Computed values

* KZnSb (space group P63mc): r2SCAN+rVV10 (remark: doubtful: it includes the strain energy of another functional's geometry) ΔEf -0.4 eV/atom
* GeSi2 (space group P3m1): PET-OMAD-S (machine-learned potential) volume 21 A^3/atom
* MgS (space group P63mc), -0.75% (11-20) biaxial strain: PBEsol (remark: without LO-TO splitting) highest-frequency Γ mode without LO–TO splitting 395 cm^-1; vs lab value: unstrained MgS (Fm-3m): highest zone-centre phonon 240 cm⁻¹ (infrared spectroscopy)
* BeCd2HgTe4 (space group Pm): PBEsol calculated E_gap 0.5 eV